mTASK gives the (001) surface of CsInBr2 (C2/c) (16.7 Å film) an electron affinity of 0.33 eV.
OFR2 gives a (110) film of Tl5BiTe4 (about 9 Å thick (on the ordered crystal's own axes), with In for the outermost Tl) an electron affinity of 3.68 eV.
DFT (PBEsol) gives the (11-20) surface of LaLuO3 (P3m1) (5.6 Å film) an electron affinity of 1.44 eV.
SG4 gives a TaO2(001) slab (P21/c) (10.1 Å thin film) an electron affinity of 3.73 eV.
r2SCAN+D3(BJ) predicts that a 2D sheet of Ga8Te3Se5 (Cm) (layer number N = 1) (remark: doubtful) has an electron affinity of 3.84 eV.
HISS predicts that a ZnCdMg2Te4(11-20) slab (R3m) (6.7 Å thin film) has an electron affinity of 3.24 eV.
HISS predicts that a GaAgOS(001) slab (P21/c) (5.8 Å thin film) has an electron affinity of 3.61 eV.
HSE06 hybrid DFT gives a WRb2F4Cl2(010) slab (C2/m) (6.2 Å thin film) (remark: doubtful: this k-mesh is coarse for a metal) an electron affinity of 2.04 eV.
WC predicts that a HfK2H6(10-10) slab (P-62m) (10.9 Å thin film) has an electron affinity of 0.72 eV.
HSEsol predicts that a NaIO3(100) slab (Pnma) (12.8 Å thin film) has an electron affinity of 2.98 eV.
r2SCAN meta-GGA gives a SnPbSSe(010) slab (P21/m) (4.2 Å thin film) an electron affinity of 3.28 eV.
rVV10 gives a 2D sheet of GeS (P63mc) (layer count 3) (remark: doubtful: the smearing may have much effect on the result) an electron affinity of 6.04 eV. Experimentally, GeS (Pnma) has an electron affinity of 4.11 eV (photoemission ionisation energy minus band gap).
r2SCAN meta-GGA predicts that a ZnLaPO(101) slab (P4/nmm) (3.6 Å thin film) has an electron affinity of 1.96 eV.
LDA+U predicts that a CrBaO4(100) slab (Cmcm) (7.7 Å thin film) has an electron affinity of 4.15 eV.
HSE06 hybrid DFT gives a CdPb3S4(100) slab (Imm2) (8.1 Å thin film) an electron affinity of 3.03 eV.
BEEF-vdW predicts that the (001) surface of ferberite (FeWO4) (P2/c) (4.9 Å film) has an electron affinity of 5.41 eV.
HISS gives a WZnO4(010) slab (P21/c) (11.7 Å thin film) an electron affinity of 4.54 eV.
HSE06 hybrid DFT gives a Pb4SSeTe2(010) slab (C2/m) (8.8 Å thin film) an electron affinity of 3.43 eV.
DFT (PBEsol) gives a TiO2-II(110) slab (7.0 Å thin film) an electron affinity of 4.63 eV. Experimentally, TiO2 (phase not stated) has an electron affinity of 4.8 eV (single crystal, (110) face, derived from measured work function minus bulk Fermi level depth, UPS and conductivity).
HSE06+D3 gives a 2D sheet of SnHfS4 (Pmc21) (layer number N = 1) an electron affinity of 6.01 eV.
DFT (PBEsol) predicts that an Al3GaInP5(11-20) slab (R3m) (7.8 Å thin film) has an electron affinity of 4.33 eV.
LDA+U predicts that a CrNaCs2F6(110) slab (Fm-3m) (6.1 Å thin film) has an electron affinity of 2.26 eV.
DFT (PBEsol) gives the (100) surface of Ba5SSe4 (Immm) (6.9 Å film) an electron affinity of 2.46 eV.
HSEsol predicts that a ZnCsBr3(001) slab (C2/m) (11.6 Å thin film) has an electron affinity of 2.07 eV.
HISS+SOC predicts that a ZrLu2O5(001) slab (Cmcm) (10.7 Å thin film) has an electron affinity of 0.98 eV.
HSE06 hybrid DFT predicts that an In2GeTe(110) slab (I-42d) (6.8 Å thin film) has an electron affinity of 4.08 eV.
DFT (PBEsol) gives a K2BC3N3(010) slab (Fdd2) (6.6 Å thin film) an electron affinity of 1.48 eV.
BEEF-vdW gives a BeSr3N2O(110) slab (P4/mmm) (5.3 Å thin film) an electron affinity of 2.40 eV.
r2SCAN meta-GGA predicts that the (010) surface of GaAl2P2Sb (Cm) (10.0 Å film) has an electron affinity of 4.34 eV.
DFT (PBEsol) predicts that a sheet of SnGeBi4Te8 has an electron affinity of 4.33 eV.
r2SCAN meta-GGA predicts that a SnCdPbS3(11-20) slab (P3m1) (4.0 Å thin film) has an electron affinity of 3.05 eV.
HSE06 hybrid DFT predicts that Sb substituting for Se in a sheet of Mg2SeI2 (1 in 7) has an electron affinity of 4.83 eV.